Calculated properties

Task: estimate the DFT-PBEsol result for MoPtNi₂ [Pmm2].
Answer: E_f -0.10 eV/atom

Task: estimate the HSE12s result for TaVO5 [P-1].
Answer: calculated min. direct gap 3.470 eV

Q: What does DFT (LDA) give for anti-CdI2-type Ti2O [P-3m1] (-2% uniaxial strain along [1-100])?
A: The density of states N(E) averaged over approximately EF ± 0.2 eV is 0.367 states/eV per atom, the average Fermi velocity is 3.765 10⁵ m/s, the energy relative to the unstrained structure is 4.156 meV/atom and the uniaxial stress σ (positive in tension) is -5.710 GPa.

Q: What does DFT-PBEsol give for L12 VPd₃ (+0.75% uniaxial strain parallel to [111]) (remark: not the ground state)?
A: The lowest zone-center optical phonon frequency (negative if imaginary) is 138.3 cm-1.

Q: What does PET-OMAD-S (machine-learned potential) give for CdO [P42/mnm]?
A: The bulk elastic modulus is 91 GPa.
Measurements on CdO (monteponite, Fm-3m) find a bulk modulus of 148 GPa (298 K, isothermal, K' fixed at 4).

Q: What does rVV10 give for Zr₃S₄Te₂ [P3̄m1] ((0001) biaxial strain, ε = +1%)?
A: The density of states N(E) averaged over approximately EF ± 0.2 eV is 0.270 states/eV per atom, the energy relative to the unstrained structure is 1.808 meV/atom and the average in-plane stress (σxx + σyy)/2 (tensile > 0) is 1.182 GPa.

Task: estimate the DFT-PBEsol result for WRu2Ga [P4/mmm].
Answer: density of states N(E) averaged over approximately EF ± 0.2 eV 0.599 states/eV per atom, average Fermi velocity 4.904 10⁵ m/s, G_VRH 115.0 GPa, Young's modulus (Voigt–Reuss–Hill average) 303.2 GPa, C11 401.2 GPa and C12 192.1 GPa

Q: What does hybrid DFT (HSE06) give for BaRh2Sn [R-3m] (-1.5% uniaxial strain along [0001])?
A: The density of states N(E) averaged over approximately EF ± 0.2 eV is 0.385 states/eV per atom, the average Fermi velocity is 6.249 10⁵ m/s, the energy relative to the unstrained structure is 1.231 meV/atom and the uniaxial stress σ (positive in tension) is -1.197 GPa.

Task: estimate the r2SCAN+D3(BJ) result for LaHTeSe [Pm].
Answer: volume per atom 27.1 Å^3/atom

Task: estimate the PBEsol+DMFT result for Co2GaGe2 [P-3m1].
Answer: largest lasting magnetic moment of any d shell in the paramagnetic regime 0.075 μB, largest equal-time local magnetic moment of any d shell 1.344 μB and quasiparticle mass enhancement factor m*/mb 1.272

Task: estimate the PET-OMat-S (machine-learned potential) result for Zr₃Ti₃Ge₂Si [P6̄2m].
Answer: bulk elastic modulus 126 GPa

Task: estimate the PET-OMat-S (machine-learned potential) result for CaCuAl [I4/mmm].
Answer: E_f -0.23 eV/atom

Task: estimate the r2SCAN+D3(BJ) result for ordered ScSi₀.₅Ge₀.₅Se₃ [R3] ((0001) biaxial strain, ε = -3%).
Answer: energy relative to the unstrained structure 17.77 meV/atom and average in-plane stress (σxx + σyy)/2 (tensile > 0) -4.043 GPa

Task: estimate the DFT-PBEsol result for LaHf₂Zn [P4/mmm].
Answer: product of resistivity and electron mean free path in the ab plane 15.19 10⁻¹⁶ Ω m², ρ × λ parallel to the c axis 24.75 10⁻¹⁶ Ω m², ν (Hill average) 0.286, polycrystalline longitudinal elastic wave velocity vl 3.515 km/s, shear sound speed (polycrystalline) 1.925 km/s and θD from elastic constants 228.9 K

Task: estimate the PET-OMat-S (machine-learned potential) result for In₃Al₂N₄As [R3m] ((101̄0) biaxial strain, ε = -1%).
Answer: energy relative to the unstrained structure 1.821 meV/atom and average in-plane stress (σxx + σyy)/2 (tensile > 0) -1.896 GPa

Q: What does N12 give for Ba₂AlVO₆ [Fm3̄m]?
A: The bulk elastic modulus is 172 GPa.

Q: What does hybrid DFT (HSE06) give for Cd₃Hg₃S₂Se₄ [P3̄m1]?
A: The E_f is -0.35 eV/atom.

Task: estimate the DFT-PBEsol result for LuSbO₄ [P2/c].
Answer: E_f -2.41 eV/atom

Q: What does optPBE-vdW give for Nb₂Ta₂CN₃ [P3m1] (remark: doubtful: it includes the strain energy of another functional's geometry)?
A: The E_f is -0.95 eV/atom.

Task: estimate the vdW-DF2 result for Ti₂RuCu [Fm3̄m] (remark: without LO-TO splitting).
Answer: maximum zone-center phonon frequency (no LO-TO splitting) 222 cm-1

Task: estimate the DFT-PBEsol result for Nb₂TiMo [Fm3̄m] (same cell size and shape as Nb₂WMo).
Answer: density of states N(E) averaged over approximately EF ± 0.2 eV 1.436 states/eV per atom, average Fermi velocity 4.523 10⁵ m/s, direction-averaged ωp 7.677 eV and direction-averaged ρλ 4.512 10⁻¹⁶ Ω m²

Task: estimate the DFT-PBEsol result for Sb₂Te₂Se [P2₁/m].
Answer: calculated electronic band gap 0.00 eV
In the lab, Sb2Te2Se (alloy, R-3m) shows a band gap of 0.38 eV (4.2 K, infrared transmission).

Q: What does MS2 give for InAlSe₃ [Cc] (remark: doubtful: it includes the strain energy of another functional's geometry)?
A: The E_f is -0.74 eV/atom.

Task: estimate the LDA+U result for SrV₂PdO₈ [P3̄].
Answer: lowest zone-center optical phonon frequency (negative if imaginary) 53.79 cm-1, ε∞ (isotropic average) 5.848, isotropically averaged refractive index n(λ → ∞) 2.418 and refractive index difference ne − no -0.196

Task: estimate the hybrid DFT (HSE06) result for ordered NaSe₀.₅S₀.₅ [P6₃mc].
Answer: volume per atom 24.0 Å^3/atom

Q: What does hybrid DFT (HSE06) give for Mo₂TiSi₃ [Amm2] (-1.5% uniaxial strain parallel to [010]) (remark: without LO-TO splitting)?
A: The maximum zone-center phonon frequency (no LO-TO splitting) is 409 cm-1.

Task: estimate the DD-r2SCANH result for Sc2InGaO6 [P-3m1] (at 3 GPa).
Answer: calculated electronic band gap 4.87 eV

Task: estimate the DFT-PBEsol result for Ba2MgIn3 [Cm] (-0.75% biaxial strain in the (001) plane).
Answer: volume per atom 31.3 Å^3/atom

Q: What does DFT (LDA) give for Ag₂CdSnS₄ [Pm] (+4.5% uniaxial strain parallel to [100])?
A: The energy relative to the unstrained structure is 9.511 meV/atom and the uniaxial stress σ (positive in tension) is 3.011 GPa.

Q: What does DFT (r2SCAN) give for YHfB4 [P6/mmm] (2 + 2 superlattice)?
A: The calculated electronic band gap is 0.00 eV.

Q: What does DFT (r2SCAN) give for Cs2ScInTe4 [C2]?
A: The hole effective mass (harmonic mean over directions) is 1.149 m0.

Q: What does hybrid DFT (HSE06) give for Ti₄Ga₃Hg [I4/mmm] (same cell size and shape as Ti₄Cu₃Hg)?
A: The calculated electronic band gap is 0.00 eV.